Crystal & Symmetry & System & Theory & Remark & Result & experiment \\
\hline
MgZnIn4O8 & F-43m & - & MACE-MPA-0 (machine-learned potential) & - & polycrystalline longitudinal sound velocity 5.782 km/s; shear sound speed (polycrystalline) 3.014 km/s; Debye temperature from elastic constants 425.0 K & - \\
AlInCu$_2$O$_4$ & No. 164 & - & SevenNet-0 (machine-learned potential) & - & heat of formation -1.54 eV per atom & - \\
manganotapiolite (manganese(II) tantalate) & - & at the lattice parameters of MgTa$_2$O$_6$ & PW91+U & - & largest local magnetic moment (spin contribution) 4.450 μB & - \\
Cr$_2$Ta$_4$N$_3$ & No. 12 & - & r2SCAN meta-GGA & - & average DOS within approximately ±0.2 eV of the Fermi level 0.493 states/eV per atom; near-E$_F$ spin polarization 47.39 %; largest local magnetic moment (spin contribution) 2.126 μB & - \\
Mo$_3$WS$_6$Se$_2$ & No. 8 & pressurized to 6 GPa & r2SCAN+D3(BJ) & - & V/N 17.0 Å³ per atom & - \\
Zn$_2$Hg$_3$BeS$_6$ & No. 8 & - & r2SCAN meta-GGA & - & heat of formation -0.54 eV per atom & - \\
CdGa2O4 & I-4 & - & DFT (PBEsol) & - & electron band mass 0.26 m0 & - \\
In$_2$MoKF$_6$ & No. 225 & - & HSE06@PBE & - & total magnetic moment per atom 0.30 Bohr magnetons per atom & - \\
AgInW2O8 & P2/c & -0.8% biaxial strain in the (001) plane & PBE0@PBE & - & calculated smallest direct gap 4.679 eV & AgInW2O8 (P2/c): band gap 3.12 eV (nanostructure, UV-vis diffuse reflectance) \\
MoZrSeTe$_3$ & No. 156 & - & PET-OMat-S (machine-learned potential) & doubtful: it includes the strain energy of another functional's geometry & heat of formation -0.61 eV per atom & - \\
Ge$_2$SSe & No. 38 & - & revPBE & doubtful: it includes the strain energy of another functional's geometry & heat of formation -0.18 eV per atom & - \\
AlTaN & No. 129 & - & DFT (PBEsol) & doubtful: it includes the strain energy of another functional's geometry & heat of formation -0.68 eV per atom & - \\